DFT results

crystal  space group  system  theory  theoretical energy band gap [eV]  experiment
sodium strontium osmium oxide (NaSr₂OsO₆)  P2₁/c  -  HSE  1.11  -
silver magnesium aluminum fluoride (AgMgAlF₆)  Pmma  -  HSE  5.04  -
calcium lanthanum arsenide (CaLaAs)  P4/nmm  -  r²SCAN+rVV10  0.00  -
LuOF  P4/nmm  -  HSE  4.71  -
protactinium titanium selenide (PaTiSe₄)  P2/m  -  r²SCAN+rVV10  0.18  -
BaGeBr₆  R3̄  -  HSE  1.84  -
MgIO4(IO3)  C2  -  HSE  2.47  -
potassium copper gold chloride (K₂CuAuCl₆)  P2₁/c  -  HSE  0.52  -
CdS₂O₆  R3̄  -  HSE  5.30  -
BaAg2As2  I4/mmm  -  HSE  0.00  -
Na₂GeTeO₆  R3  -  HSE  4.94  -
rubidium chromium chloride (RbCrCl₃)  C2/c  -  r²SCAN+U  1.68  -
SrCuO2Br  Cmcm  -  r²SCAN+rVV10  1.18  -
SnGe₂P₄  I4̄  -  HSE  0.87  -
KSr₂I₄Br  I4/mcm  -  r²SCAN+rVV10  4.06  -
intermetallic Mn₂Be  I4/mcm  no spin  r²SCAN  0.00  -
potassium cobalt fluoride (KCo₂F₆)  F4̄3m  -  HSE  2.27  -
YPtSb  F-43m  -  HSE  0.79  band gap = 0.16 eV (high-temperature resistivity)
cesium copper tantalum sulfide (Cs₂CuTaS₄)  Fddd  -  HSEsol  3.33  -
calcium zinc hafnium nitride (Ca₂Zn₂HfN₄)  R3̄m  -  HSE  1.94  -
Zr2NiP  P21/m  -  HSE  0.00  -
silver ruthenium fluoride (AgRuF₈)  Fd3̄m  -  GGA-PBE  0.00  -
Mn3Cr2O8  P-1  -  r²SCAN  0.00  -
NaBiGa2O6  R3  -  HSE  1.79  -